When Ir2AlSi [Fm-3m] is calculated with rev-vdW-DF2, the density of states N(E) averaged over approximately E_F ± 0.2 eV is 1.084 states/eV per atom and the ⟨v_F⟩ is 2.632 10⁵ m/s. We ran r2SCAN+D3(BJ) on CuAlS2 (copper aluminum disulfide) [Pm, no. 6] (under 0.5 GPa pressure) (remark: without LO-TO splitting) and found that its highest phonon wavenumber at q = 0 (without LO–TO splitting) is 433 1/cm. Experiment gives CuAlS2 (I-42d) at ambient pressure a highest zone-centre phonon of 446 cm⁻¹ (single crystal, 300 K, Raman scattering). When CdHf2C [R3m, no. 160] is calculated with RPA@r2SCAN, the formation energy per atom is -0.57 eV atom⁻¹. When Pt2Sc2MgLi [P-1, no. 2] is calculated with PBEsol, the atomic volume is 17.4 Å³/atom. We ran LDA on alpha-quartz germanium dioxide [P3121, no. 152] (+3% biaxial (0001) strain at constant perpendicular cell length) and found that its min. optical phonon freq. at Γ (imag. as negative) is 111.5 1/cm. When ringwoodite (magnesium orthosilicate) is calculated with PBEsol, the ε(0) is 7.8. Measurements on Mg2SiO4 (forsterite, orthorhombic, Pnma) find a static permittivity of 6.2. We ran HSE06 on Ba2SnO4 (barium orthostannate) [P21/m, no. 11] and found that its average distance between Sn and its 4 nearest neighbours is 1.955 Å. We ran optB86b-vdW on kawazulite (Bi2Te2Se) (-1.5% axial strain in the [1-100] direction) and found that its computed minimum direct band gap is 0.159 eV. In the lab, unstrained Bi2Te2Se (kawazulite, rhombohedral tetradymite-type, R-3m) shows a band gap of 0.3 eV (single crystal, 295 K, infrared reflectance with Kramers-Kronig analysis). We ran PBEsol on SnInCu2Ag2 [I4mm, no. 107] and found that its second-order elastic constant C33 is 160.6 GPa, its second-order elastic constant C44 is 4.80 GPa and its polycrystalline Poisson's ratio ν (Hill average) is 0.426. When VLi2CsO4 [I-42m, no. 121] is calculated with PBEsol, the formation energy per atom is -2.21 eV atom⁻¹. When Pd2PtMg [P4/mmm, no. 123] (+2% biaxial (001) strain at constant perpendicular cell length) is calculated with PET-OMat-S (machine-learned potential), the min. optical phonon freq. at Γ (imag. as negative) is 107.0 1/cm. When BiNbTi2 [P4/mmm, no. 123] is calculated with HSE12s, the bulk modulus B_0 is 136 GPa. When Sn9Si [R3m, no. 160] (biaxially strained by +3% in the (0001) plane) is calculated with LDA, the atomic volume is 34.1 Å³/atom. When CuTeF6 [Fm-3m, no. 225] is calculated with optB88-vdW, the computed energy band gap is 0.00 eV. When Sc2AgIn [P4/mmm] (at 1 GPa) is calculated with r²SCAN, the min. optical phonon freq. at Γ (imag. as negative) is 92.82 1/cm. We ran PBEsol on Ir4Ru [R-3m, no. 166] and found that its density of states N(E) averaged over approximately E_F ± 0.2 eV is 0.893 states/eV per atom, its arithmetic mean of the Voigt and Reuss shear moduli is 244.4 GPa, its modulus of elasticity (Hill average) is 604.0 GPa, its second-order elastic constant C11 is 738.6 GPa, its second-order elastic constant C12 is 220.7 GPa and its second-order elastic constant C13 is 188.2 GPa.